Calculated properties

[PET-MAD-S 1.6 (machine-learned potential)] tetragonal Al2SbAs (P-4m2): cell volume per atom = 26.1 Å3/atom
[MACE-MPA-0+D3(BJ) (machine-learned potential)] monoclinic Sn3GeSe8 (P2/m): cell volume per atom = 24.8 Å3/atom
[PET-OMat-S (machine-learned potential)] Bi3SbS2Te4 (Cm) (remark: doubtful: it relaxed to a cell whose proportions differ from the given one's by over 8%): cell volume per atom = 35.0 Å3/atom
[MACE-MPA-0 (machine-learned potential)] alpha-quartz germanium oxide: cell volume per atom = 14.4 Å3/atom [experiment: volume = 13.54 Å³/atom (298 K, diffraction)]
[GGA-PBE] rhombohedral ScGaO3 (R-3): cell volume per atom = 11.0 Å3/atom
[EAM (force field)] bcc nickel: cell volume per atom = 11.1 Å3/atom [experiment: Ni (Fm-3m): volume = 10.94 Å³/atom (diffraction)]
[GGA-PBEsol] monoclinic Al5InP6 (Cm): cell volume per atom = 21.2 Å3/atom
[GGA-PBEsol] tetragonal PtCd2Zn (P4/mmm): cell volume per atom = 17.2 Å3/atom
[PBE+D3(BJ)] trigonal WSSe (P-3m1): cell volume per atom = 18.6 Å3/atom
[MACE-MPA-0 (machine-learned potential)] ZrHf3O8 (C222): cell volume per atom = 14.4 Å3/atom
[DFT-LDA] trigonal Zn2SeTe (P3m1): cell volume per atom = 24.6 Å3/atom
[DFT-LDA] orthorhombic elemental silicon (Cmcm): cell volume per atom = 19.6 Å3/atom [experiment: Si (Fd-3m): volume = 20.02 Å³/atom (298 K, diffraction)]